In the lab, FeB (Pnma) shows an ordered moment of 1.1 μB (for Fe, 4 K, magnetisation). Within optB88-vdW, β-iron monoboride (Pnma, #62) is found to have a Fe spin moment of 1.20 μB. Experiment gives FeGe (P213) an ordered moment of 1 μB (for Fe). B20 iron germanide (P2_13, #198) was studied in OFR2, where its Fe spin moment equals 1.17 μB.